Crystal, Space group, Case, Theory, Remark, Result, lab value
hexagonal BaTiS3, P6_3/mmc, pressurized to 4.5 GPa, DFT (PBE), -, volume 21.4 A^3/atom, BaTiS3 (P63/mmc) at ambient pressure: volume = 22.92 Å³/atom (diffraction)
Nb3WC2, Cm, "+1% strain along [001], no Poisson relaxation", r2SCAN meta-GGA, -, ⟨dNN⟩ 2.166 angstrom; d_min(C–first shell) 2.139 angstrom; d_max from C to its first coordination shell 2.209 angstrom, -
ZrTi3Mo4Si8, C2, -2.25% uniaxial strain along [100], DFT (PBEsol), -, D(E) averaged from about 0.4 eV below to about 0.4 eV above EF 0.611 states/eV per atom; energy difference ΔE with respect to the unstrained lattice 2.233 meV/atom; uniaxial stress (tension positive) -1.565 GPa, -
Pb4S2SeTe, Cmmm, -, DFT (PBE), -, volume 30.0 A^3/atom, -
wurtzite InN, -, -, GFN1-xTB (tight binding), -, volume 17.4 A^3/atom, volume = 15.39 Å³/atom (diffraction)
Mn3SnN, R-3m, +2.4% biaxial strain in the (0001) plane, HSE06 hybrid DFT, -, net spin moment 0.00 μ_B/atom, "unstrained Mn3SnN (perovskite, Pm-3m): saturation moment per atom = 0.396 μB (ferromagnetic, per Mn atom)"
TiOF2, P4/mmm, pressurized to 3 GPa, DFT (PBE), -, volume 14.0 A^3/atom, -
CuGaW2O8, P2, "-3% strain along [100], no Poisson relaxation", DFT (PBE), doubtful, directionally averaged hole effective mass (harmonic mean) 2.850 m_e, -
Cd3BN3, P4/mmm, +1% [100] uniaxial strain, SevenNet-l3i5 (machine-learned potential), -, energy difference ΔE with respect to the unstrained lattice 0.469 meV/atom; uniaxial stress (tension positive) 1.078 GPa, -
BiSbSeTe2, Cm, ε_biax = +1% in the (001) plane, PBE+D3(BJ), -, d_max from Se to its first coordination shell 2.905 angstrom; strain along the (001) plane normal -0.921 %, -
Al2PAs, R3m, -, r2SCAN meta-GGA, -, directionally averaged hole effective mass (harmonic mean) 0.301 m_e, -
Mg3Zn5O8, P3m1, P3m1 order with 12% unlike pairs, HSE06 hybrid DFT, -, calculated lowest direct bandgap 2.872 eV, -
Cd4SSe2Te, P3m1, -, SevenNet-0 (machine-learned potential), -, compression modulus 42 GPa, -
Sb2Te2ClI, P3m1, -, optB88-vdW, -, volume 34.8 A^3/atom, -
PbSiP2, R3m, -, rev-vdW-DF2, -, volume 26.3 A^3/atom, -
Sr2ZrPbS6, P-3m1, pressurized to 4.5 GPa, PET-OMAD-S (machine-learned potential), -, volume 22.1 A^3/atom, -
AlB3N4, Pm, -, DFT (PBEsol), doubtful, directionally averaged hole effective mass (harmonic mean) 0.946 m_e, -
orthorhombic Ba2LaCu3O7, -, ε_biax = +3% in the (001) plane, r2SCAN meta-GGA, -, average in-plane stress (tensile positive) 7.304 GPa, -
Fe5Co3, Im-3m, -, DFT (PBEsol), -, formation energy -0.03 eV/atom, -
Li2PbMoSe4, Pmm2, pressurized to 2 GPa, MACE-MPA-0 (machine-learned potential), -, volume 21.8 A^3/atom, -
ilmenite-type MgSnO3, -, -, DFT (PBEsol), -, unit-cell parameter a 5.279 angstrom; unit-cell parameter c 14.10 angstrom; D_calc 5.593 g/cm3; ⟨dNN⟩ 2.045 angstrom; d_min(Sn–first shell) 2.041 angstrom; d_max from Sn to its first coordination shell 2.139 angstrom, a = 5.234 Å (rhombohedral)
GeSi2N4, Pm, +2% biaxial strain in the (001) plane, DFT (PBE), doubtful, energy difference ΔE with respect to the unstrained lattice 10.46 meV/atom, -
HfSSe, -, "ultrathin sheet, uniaxial Δa/a0 = -1.6%, with a the shortest lattice vector", DFT-LDA, -, "energy difference ΔE with respect to the unstrained lattice 2.841 meV/atom; σ2D (uniaxial, tensile positive) -1.318 N/m", -
fluorite-type CoSi2, Fm-3m, at 6 GPa, DFT (PBE), -, D(E) averaged from about 0.2 eV below to about 0.2 eV above EF 0.328 states/eV per atom; average electron speed at the Fermi level 7.662 10⁵ m/s, -